DFT results

[PBE0@PBE] Na3BrI2 in #164, +3% biaxial strain in the (0001) plane, other dimensions held: calculated lowest direct band-gap energy E_dir = 4.982 eV
[DFT-PBEsol] Ba2SrTi3O9 in P4/mmm: calculated lowest direct band-gap energy E_dir = 1.956 eV
[PBEsol0] ZnTiO2Cl2 in #25, on the lattice of CdTiO2Cl2: calculated lowest direct band-gap energy E_dir = 4.238 eV
[HSE06@PBE] MgCd2Se3 in P63mc: calculated lowest direct band-gap energy E_dir = 1.790 eV
[GFN1-xTB (tight binding)] ordered Sn0.2Si0.8C in #82: calculated lowest direct band-gap energy E_dir = 2.383 eV
[HSE06@PBE] Ga3AlN4 in P3m1: calculated lowest direct band-gap energy E_dir = 3.654 eV [measured: Ga3AlN4 (alloy, P63mc): band gap = 3.95 eV (film, 106 nm, 300 K, spectroscopic ellipsometry)]
[HSE06@PBE] ordered W0.75Mo0.25S2 in #25, -3.6% biaxial strain in the (010) plane, other dimensions held: calculated lowest direct band-gap energy E_dir = 1.644 eV [measured: W0.75Mo0.25S2 (alloy, P63/mmc): optical gap = 1.9 eV (1 layer, reflectance contrast at room temperature)]
[PBE+D3(BJ)] ordered Mo0.75W0.25S2 in #44: calculated lowest direct band-gap energy E_dir = 1.498 eV
[DFT-PBEsol] scandium tantalate in #65, -1.2% biaxial strain in the (001) plane: calculated lowest direct band-gap energy E_dir = 2.513 eV
[DFT-PBEsol] KMgLaN2 in #115, at 3 GPa: calculated lowest direct band-gap energy E_dir = 0.476 eV
[HSEsol] SnHfO4 in #113, on the lattice of SnGeO4: calculated lowest direct band-gap energy E_dir = 5.627 eV
[GLLB-SC] Zr2TiGeO8 in #8, -3.6% biaxial strain in the (010) plane: calculated lowest direct band-gap energy E_dir = 5.616 eV